Simulation summary

Nb2O5 (Pmmn), (010) surface, 19.3 Å film by DFT-PBEsol → calculated VBM–CBM gap 1.1 eV; vs lab value: Nb2O5 (phase not stated): band gap 3.4 eV (n-type)
PbSn3O4 (Amm2, No. 38), free-standing 2D crystal, thickness of 2 layers by optB86b-vdW (remark: doubtful) → ionisation energy 5.1 eV
Zn5SSe2Te2 (Cm, No. 8), neutral point defect V_Zn (next to 4 Te), periodic cell with 30 atoms by DFT-PBEsol → mean radial shift ⟨Δr⟩ of the defect's first neighbours (negative if inward) -0.267 angstrom, greatest distance moved by any host atom 0.285 angstrom
Y4HfTi2SnO14 (C2/m, No. 12) by DFT-PBEsol (remark: doubtful) → direction-averaged hole mass m_h (harmonic mean) 1.111 m0
CoCuSi2 (Pmc21) by DFT (LDA) (remark: doubtful: it includes the strain energy of another functional's geometry) → formation energy -0.3 eV/atom
wurtzite GaP (10-10) (P6_3mc, No. 186), slab thickness = 10.1 Å by PBE0@PBE → calculated VBM–CBM gap 2.9 eV; vs lab value: GaP (P63mc): band gap 2.19 eV (nanostructure, film, 10 K, photoluminescence excitation)
MgHf2O5 (001) (Cmcm, No. 63), slab thickness = 10.5 Å by DFT-r2SCAN → ionisation energy 5.7 eV
TaC, (001)-cut slab, t ≈ 11 Å, outermost Ta atoms replaced with V by optB88-vdW → D(E) averaged from about 0.2 eV below to about 0.2 eV above E_F 0.468 states/eV per atom